DFT results

Formula  Symmetry  System  Functional  Remark  Result  experiment
TbCoGa$_5$ intermetallic  P4/mmm, #123  -  isotropic Eliashberg theory in r2SCAN  -  T$_c$ (isotropic Migdal–Eliashberg) 0.0 K  -
Bi$_2$ScS$_4$Cl  C2/m, #12  -  r2SCAN+rVV10  -  theoretical band gap E$_g$ 2.08 eV  -
CuCdAuSiTe$_4$  I$\bar{4}$, #82  -  r2SCAN+rVV10  -  theoretical band gap E$_g$ 0.41 eV  -
Ga$_2$SiO$_5$  Pnnm, #58  -  r2SCAN, quasi-harmonic to first order  -  axial thermal expansivity (1/c)(dc/dT) at 300 K from the r2SCAN meta-GGA -1.7 10⁻⁶/K  -
Ta$_5$Si$_3$N  P6$_3$/mcm, #193  (21$\bar{3}$1) face  r²SCAN  -  γ$_{surf}$ 2.35 J/m²  -
copper scandium oxide (Cu$_3$ScO$_6$)  Cmmm, #65  -  HSE06  without scattering by spins, k-mesh untested  lattice thermal conductivity along the a axis at 300 K from the Boltzmann transport equation with HSE06 10.93 W/m-K; κ$_L$ along b at 300 K (BTE, HSE06) 9.89 W/m-K; c-axis κ$_l$ at T = 300 K obtained by solving the BTE at the HSE06 level 11.26 W/m-K; average lattice thermal conductivity without isotope scattering at 300 K from the Boltzmann transport equation using HSE06 10.73 W/m-K; HSE06 BTE lattice thermal conductivity κ$_L$ in the best-conducting direction at 300 K 11.26 W/m-K  -
LiTa3O8  C2/c  -  r2SCANh  -  V/N 11.4 A^3/atom  volume = 11.41 Å³/atom (diffraction)
gadolinium indium selenide (GdInSe$_2$)  R$\bar{3}$m, #166  -  r²SCAN  -  heat of formation -1.47 eV atom⁻¹  -
FeCo$_4$Ga intermetallic  C2/m, #12  -  r²SCAN  -  compression modulus 181 GPa  -
Y$_2$MgCu$_2$ intermetallic  P4/mbm, #127  -  r²SCAN  -  spin polarization of the current (negative for minority spin) 0.00 %; minimum plasma frequency over all directions 4.00 eV; maximum directional plasma frequency ω$_p$,max 4.06 eV; ρλ product 11.9 10⁻¹⁶ Ω m²; ρ × λ (best axis) 11.1 10⁻¹⁶ Ω m²; ρλ along the worst axis 12.3 10⁻¹⁶ Ω m²  -
SrFeTeO6  C2  -  r²SCAN  -  net magnetization 0.00 μB per atom  -
lutetium tungsten oxide (Lu$_2$WO$_6$)  P2/c, #13  -  HSE06  -  theoretical band gap E$_g$ 4.74 eV  -